At the GFN1-xTB (tight binding) level, SiC (silicon carbide) (space group P3m1) (at 2.5 GPa) shows a directionally averaged hole effective mass (harmonic mean) of 0.927 m_e. Experimentally, SiC (4H, P63mc) at ambient pressure has a hole mass of 1 m_e (300 K). At the PBEsol level, Ag (silver) (+3% shear strain between [001] and [110]) (remark: doubtful) shows a ΔE vs. the undeformed cell of 1.192 meV/atom. At the r2SCAN level, intermetallic BaSn$_5$ (space group P6/mmm) shows an E$_{form}$ of -0.15 eV per atom. According to r2SCAN, YGa2 (space group P6/mmm) (+3.6% biaxial strain in the (0001) plane, other dimensions held) has a near-Fermi-level density of states (DOS, window half-width ≈ 0.2 eV) of 0.453 states/eV per atom, an average Fermi velocity of 6.175 10⁵ m/s, a polarization-averaged intraband plasma energy of 4.843 eV, a basal-plane Drude plasma energy ħω_p of 5.130 eV, an intraband plasma frequency ω$_p$ (E ∥ c) of 4.211 eV and a direction-averaged ρλ of 14.97 10⁻¹⁶ Ω m². According to PET-OMAD-S (machine-learned potential), MgPt (space group P-6m2) (remark: without LO-TO splitting) has an ω$_{max}$(Γ) of 306 1/cm. According to PBEsol, CaCS$_3$ (space group R-3c) has a directionally averaged hole effective mass (harmonic mean) of 1.181 m_e, a G$_H$ of 11.89 GPa, a Hill-averaged Young's modulus of 32.38 GPa, a stiffness matrix element C11 of 68.93 GPa and a stiffness matrix element C12 of 37.63 GPa. At the PBEsol level, the gallium scandium aluminum nitride GaScAl$_2$N$_4$ (space group R-3m) shows a static ε$_r$ of 32.9. At the PBEsol level, wulfenite (lead molybdate) shows an incompressibility of 75 GPa. In experiments on it, the bulk modulus is 72.4 GPa (wulfenite, single crystal, 298 K, adiabatic). According to PET-OMAD-S (machine-learned potential), Mg2SeS (space group P4/mmm) has a cell volume per atom of 18.8 Å³/atom. According to PBEsol, zinc-blende GaAs (space group F-43m) has a CBM effective mass of 0.03 m_e. In the lab, it shows an electron mass of 0.067 m_e (bulk). According to SevenNet-0 (machine-learned potential), rutile-type ruthenium dioxide (+0.75% uniaxial strain along [110]) has a cell volume per atom of 10.8 Å³/atom. Experimentally, unstrained RuO2 (P42/mnm) has a volume of 10.45 Å³/atom (diffraction). According to PBEsol, purple gold (AuAl$_2$) (+1.6% biaxial strain in the (110) plane, other dimensions held) has a near-Fermi-level density of states (DOS, window half-width ≈ 0.2 eV) of 0.310 states/eV per atom, an average Fermi velocity of 10.76 10⁵ m/s, a polarization-averaged intraband plasma energy of 7.593 eV, a direction-averaged ρλ of 10.16 10⁻¹⁶ Ω m², a ΔE vs. the undeformed cell of 6.982 meV/atom and a direction-averaged in-plane stress σ$_{ip}$ (positive for tension) of 3.742 GPa. At the AM05 level, the vanadium niobium nitride VNbN$_2$ (space group P-6m2) shows a near-Fermi-level density of states (DOS, window half-width ≈ 0.2 eV) of 0.153 states/eV per atom and an average Fermi velocity of 2.429 10⁵ m/s. According to PBEsol, NaCl-type strontium sulfide (at 6 GPa) has a cell volume per atom of 24.2 Å³/atom. Experimentally, SrS (Fm-3m) at ambient pressure has a volume of 27.14 Å³/atom (diffraction). According to LDA, the hafnium tin sulfide HfSnS$_4$ (space group I-4) (remark: doubtful: it relaxed to a cell whose proportions differ from the given one's by over 8%) has a directionally averaged hole effective mass (harmonic mean) of 0.851 m_e. At the PBEsol level, L12 PtCu$_3$ shows a lattice parameter a of 3.668 Å, a density of 12.98 g/cm3, a mean distance to the closest neighbouring atom of 2.594 Å, a shortest center-to-vertex distance in the Pt coordination polyhedron of 2.594 Å and a longest Pt bond length in the first coordination shell of 2.594 Å. When PtCu3 (Pm-3m) is measured, a = 3.717 Å (cubic).